Simulation summary

| Crystal | Space group | Case | measured | Theory | Remark | Result |
|---|---|---|---|---|---|---|
| Ga2Sb2S3Te3 | - | sheet, on the lattice of Sc2Sb2S3Te3 | - | PBE | doubtful | valence band maximum below the vacuum level 4.84 eV |
| SnSiO4 | P2, #3 | at 6 GPa | - | rigid-ion Morse (force field) | - | mean atomic volume 11.1 Å3/atom |
| Bi3SbTe6 | R-3m, #166 | - | - | GFN1-xTB (tight binding) | - | mean atomic volume 30.2 Å3/atom |
| h-BN | P63/mmc | -4.5% biaxial strain in the (0001) plane, other dimensions held | - | LDA | doubtful | hole effective mass (harmonic mean over directions) 0.898 mₑ |
| VTaH | Cm, #8 | - | - | PBEsol | - | lattice constant a 4.598 Å; unit-cell parameter b 3.217 Å; lattice constant c 4.495 Å; calculated density 11.63 g/cm^3; avg. NN distance rNN 1.829 Å; lattice angle β of the conventional cell 90.12 degrees |
| cubic BaTiO3 | Pm-3m | +2% uniaxial strain along [111], other dimensions held | unstrained BaTiO3 (Pm-3m): band gap = 3.41 eV (thermal gap from high-temperature equilibrium conductivity (above 600 C), conductivity minimum vs PO2) | GW (G₀W₀@PBE) | - | computed lowest direct band-gap energy E_dir 2.960 eV |
| rock-salt GeSe | Fm-3m | - | - | r2SCAN | - | GH 48.77 GPa; isotropic Young's modulus in the Voigt–Reuss–Hill (VRH) scheme 116.1 GPa; elastic stiffness constant C11 173.7 GPa; elastic stiffness constant C12 6.80 GPa; elastic stiffness constant C44 33.52 GPa; Hill-averaged Poisson ratio 0.190 |
| Mo3Si | Fm-3m | - | Mo3Si (Pm-3n): density = 8.968 g/cm³ (X-ray) | PBE | - | lattice constant a 6.201 Å; calculated density 8.801 g/cm^3; avg. NN distance rNN 2.685 Å |
| Ga2SrAs2 | P2_1/c, #14 | -3% (001) biaxial strain | - | MACE-MPA-0 (machine-learned potential) | - | strain energy 8.072 meV/atom; mean biaxial stress (tension positive) -1.726 GPa |
| Zn3MgSe4 | Pm-3m, #221 | - | - | PBE | - | E_f -0.60 eV per atom |
| layered alpha-lithium aluminium oxide | - | -0.75% (0001) biaxial strain | - | GW (G₀W₀@PBE) | - | computed lowest direct band-gap energy E_dir 9.532 eV |
| GeSb2Se4 | - | sheet, +1% uniaxial strain in its plane, at right angles to a shortest lattice vector | - | PBE | doubtful: the gap is so narrow that the bands may be crossed or inverted | computed E_gap 0.05 eV |
| Mn6SiSnC2 | P4/mmm | -1.2% biaxial strain in the (001) plane | - | PBEsol | - | lattice strain Δd/d0 of the (001) planes 0.597 % |
| TaInS2 | P63/mmc | - | - | PET-MAD-S 1.6 (machine-learned potential) | - | mean atomic volume 20.9 Å3/atom |
| Sn5O6 | P2_1/c, #14 | - | - | PBEsol | doubtful: it includes the strain energy of another functional's geometry | E_f -1.44 eV per atom |
| L10 FePt | P4/mmm | +1.6% biaxial strain in the (001) plane, other dimensions held | - | SevenNet-0 (machine-learned potential) | without LO-TO splitting | maximum zone-center phonon frequency (no LO-TO splitting) 132 cm^-1 |
| Ni2CoPtSi8 | R3m, #160 | at 6 GPa | - | PBE | - | electronic DOS in a window of about ±0.4 eV centered on the Fermi energy 0.218 states/eV per atom |
| hcp copper | P6_3/mmc, #194 | - | - | PBEsol | - | electronic DOS in a window of about ±0.2 eV centered on the Fermi energy 0.325 states/eV per atom; Fermi velocity averaged over the Fermi surface 9.611 10⁵ m/s |
| cubic SrTiO3 | Pm-3m | +2% uniaxial strain along [110] | - | PBEsol | - | lowest zone-center optical phonon frequency (negative if imaginary) -139.4 cm^-1 |
| HfN | P63/mmc | - | HfN (Fm-3m): volume = 11.53 Å³/atom (diffraction) | MACE-MPA-0 (machine-learned potential) | - | mean atomic volume 12.0 Å3/atom |
| CeNO4 | Cmcm, #63 | ε = +3% along [100], all other strain components zero | - | PBE | doubtful | electronic DOS in a window of about ±0.4 eV centered on the Fermi energy 0.776 states/eV per atom; spin polarisation near the Fermi level 83.70 % |
| ZnCd4S2Se3 | Imm2, #44 | - | - | AM05 | - | E_f -0.59 eV per atom |
| L12 MgAg3 | Pm-3m | - | - | AM05 | - | E_f -0.16 eV per atom |
| AlB5N6 | R32 | +1.6% uniaxial strain along [11-20] | - | PBE+D4 | - | electron effective mass 0.98 mₑ |